Calculated properties

We ran SevenNet-l3i5 (machine-learned potential) on PtLiGe2 [Pnnm] and found that its lowest zone-center optical phonon frequency (negative if imaginary) is -80.14 cm⁻¹.

We ran SevenNet-0 (machine-learned potential) on SrZrO<sub>3</sub> (strontium zirconium trioxide) [Imma] and found that its V/N is 14.4 Å^3/atom. As measured, SrZrO3 (Pnma) has a volume of 13.79 Å³/atom (diffraction).

When L12 Fe<sub>3</sub>Pt [Pm-3m] is calculated with DFT (PBEsol), the V/N is 12.5 Å^3/atom. Measurements on Fe3Pt (Pm-3m) find a volume of 12.97 Å³/atom (diffraction).

When LaYO<sub>3</sub> (lanthanum yttriate) [R-3c] (external pressure of 2 GPa) is calculated with DFT (PBE), the V/N is 15.5 Å^3/atom.

We ran rev-vdW-DF2 on Pb<sub>2</sub>ZnF<sub>6</sub> [Immm] (with the lattice vectors of Sn<sub>2</sub>ZnF<sub>6</sub>) and found that its mean nearest-neighbour distance is 2.225 angstrom and its ⟨d⟩ from the Pb site to its 6 NNs is 2.472 angstrom.

When Sr<sub>2</sub>ZrTiO<sub>6</sub> [I4/m] is calculated with DFT (PBEsol), the lowest zone-center optical phonon frequency (negative if imaginary) is -31.99 cm⁻¹, the average ε<sub>∞</sub> is 5.388, the directionally averaged long-wavelength refractive index is 2.321 and the birefringence (n<sub>e</sub> − n<sub>o</sub>) is 0.020.

When PdCoOS [R3m] (biaxially strained by +2% in the (11-20) plane) is calculated with LAK, the theoretical band gap E<sub>g</sub> is 0.00 eV.

When Ni<sub>3</sub>Cu<sub>3</sub>Sn<sub>2</sub> [Pmm2] is calculated with PET-OMat-S (machine-learned potential), the V/N is 13.6 Å^3/atom.